Simulation summary

Compound & Space group & System & Method & Remark & Result & measured \\
\hline
monoclinic Y₂Ru₂BSi₂ & C2/m & Cl_B defect, 1 out of 4 & HSE & doubtful: it includes the strain energy of another functional's geometry & energy of substitution 1.4 eV & - \\
trigonal HfWNbC₃ & P3m1 & N_C defect (next to 3 Hf and 3 W), x_N = 3.7% & r²SCAN & - & electronic density of states near the Fermi level (within about 0.4 eV) 0.328 states/eV per atom & - \\
trigonal Pt₂In₃ & P-3m1 & - & OFR2 & - & electronic density of states near the Fermi level (within about 0.4 eV) 0.252 states/eV per atom & - \\
Ca2ZnNAs & P21/m & (100) surface, 6.3 Å film & r²SCAN & - & ionisation energy 2.4 eV & - \\
trigonal In₂Ga₂N₃As(11-20) surface & P3m1 & 5.3 Å slab & r²SCAN & - & ionisation energy 5.3 eV & - \\
orthorhombic MnAlSi(010) surface & Pnma & 9.1 Å slab & GGA-PBEsol & - & average nearest-neighbor distance 2.450 Å; separation of the film's two opposite outermost atomic planes 7.810 Å; shortest interatomic distance 2.429 Å & - \\
tetragonal Zr₄In₂N(110) surface & I4₁/amd & 7.8 Å slab & r²SCAN & - & computed band gap Eg 0.0 eV & - \\
monoclinic Si₈SeS₃ & Cm & - & BEEF-vdW & - & reciprocal of the direction-averaged inverse hole effective mass 0.349 m₀; arithmetic mean of the Voigt and Reuss shear moduli 20.16 GPa; modulus of elasticity (Hill average) 49.10 GPa; highest zone-center phonon frequency of the computed cell 541.1 cm-1; Si₂Se–Si₂S mixing energy (Cmcm endmembers as reference) -0.015 meV per atom; VRH Poisson's ratio 0.218 & - \\
tetragonal HfPdCu & P4/nmm & - & r²SCAN & - & unit-cell parameter a 3.389 Å; c-axis lattice parameter 8.346 Å & - \\
orthorhombic LaCo₂Zn₅(010) surface & Immm & 10.8 Å slab & r2SCAN+rVV10 & - & E_surf 1.5 J m⁻² & - \\
Ti5MnIr6 & Immm & - & GGA-PBEsol & - & electronic density of states near the Fermi level (within about 0.4 eV) 0.602 states/eV per atom; spin polarisation near the Fermi level -5.66 %; largest local spin magnetic moment μ_spin 2.103 μB & - \\
ScIrGa2 & - & (110) film, about 8 Å thick (on the ordered crystal's own axes) & DFT-LDA & - & WF 3.8 eV & - \\
orthorhombic CdZnS₂ & Pmc2₁ & - & DFT-LDA & doubtful: it includes the strain energy of another functional's geometry & formation enthalpy -0.8 eV per atom & - \\
monoclinic Ca₂YAgSe₄ & P2/m & neutral V_Ag defect, 32-site supercell, all Δμ = 0 relative to the elemental phases & GGA-PBEsol & - & defect formation enthalpy ΔHf 0.6 eV & - \\
ZrPd5As & P4/mmm & Ti substituting for Zr, 1 in 4 & GGA-PBEsol & - & energy of substitution 0.8 eV & - \\
trigonal MgCdZn₂Te₄(11-20) surface & P3m1 & 11.0 Å slab & DFT-LDA & doubtful: it includes the strain energy of another functional's geometry & E_surf 0.3 J m⁻² & - \\
Na2Ti6O13 & P-1 & Ta substituting for Ti (site 2 of 3), 1 in 12 & GGA-PBEsol & doubtful: it relaxed to a cell whose proportions differ from the given one's by over 8% & net spin magnetic moment per cell 1 μB; largest local spin magnetic moment μ_spin 0.122 μB & - \\
rhombohedral Fe₃Ga₂ & R-3m & - & r²SCAN & doubtful: it includes the strain energy of another functional's geometry & formation enthalpy -0.1 eV per atom & - \\
monoclinic In₂SnBi₂ & C2/m & Tl_In defect (2-fold site), 1 out of 12 & GGA-PBEsol & - & energy of substitution 0.0 eV & - \\
monoclinic Fe₅Ni(010) surface & C2/m & 14.6 Å slab & HSE03 & not the ground state; doubtful: it includes the strain energy of another functional's geometry & E_surf 0.5 J m⁻² & - \\
orthorhombic Rh₆NiAl₅ & Cmmm & - & r²SCAN & doubtful: it includes the strain energy of another functional's geometry & formation enthalpy -1.0 eV per atom & - \\
triclinic Hf₂Zr₂C₃ & P-1 & neutral V_C defect (next to 4 Hf and 2 Zr), supercell of 28 atoms & DFT-LDA & - & electronic density of states near the Fermi level (within about 0.4 eV) 0.385 states/eV per atom & - \\
monoclinic Ba₂GeO₂Te₂ & P2₁/m & neutral V_Te defect (site 1 of 2), supercell of 28 atoms & GGA-PBEsol & - & computed widest gap in the density of states around EF 1.110 eV; computed HOMO-LUMO energy gap ΔEHL 1.110 eV & - \\
NaNCO & R3m & P substituting for N, 1 in 8 & r2SCAN+rVV10 & doubtful: it includes the strain energy of another functional's geometry & energy of substitution 2.4 eV & - \\
orthorhombic Ca₃PdGe₃ & Cmcm & neutral Cᵢ defect, 28-site supercell, all Δμ = 0 relative to the elemental phases & GGA-PBEsol & - & defect formation enthalpy ΔHf 2.1 eV & - \\
tetragonal Ba₂Rh(101) surface & P4₂/mnm & 7.7 Å slab & MACE-MPA-0 (machine-learned potential) & - & E_surf 0.3 J m⁻² & - \\
orthorhombic NbSn₅ & Pmma & neutral Oᵢ defect, 24-atom simulation cell, Sn-rich chemical potentials & r²SCAN & - & defect formation enthalpy ΔHf -1.9 eV & - \\
rock-salt TaC(001) surface & - & 11.1 Å slab & GGA-PBEsol & - & WF 3.7 eV & work function = 4.3 eV ((001) face, experiment quoted from Aizawa) \\
monoclinic Pb₂HgS₂I₂(010) surface & C2/m & 6.6 Å slab & GGA-PBEsol & - & conduction band minimum below the vacuum level 3.8 eV & - \\
orthorhombic Mg₅Pt₆Al & Immm & Fe_Pt defect (13-fold site), 1 out of 12 & GGA-PBEsol & - & energy of substitution 2.3 eV & - \\
orthorhombic Mn₅Co₆Si(001) surface & Immm & 11.9 Å slab & MACE-MPA-0 (machine-learned potential) & - & E_surf 2.0 J m⁻² & - \\
Ti₂NbC & - & (100)-oriented slab, about 10 Å thick, orientation given in the ordered crystal's axes, with aluminum in place of the outermost titanium & GGA-PBEsol & - & electronic density of states near the Fermi level (within about 0.2 eV) 0.695 states/eV per atom & - \\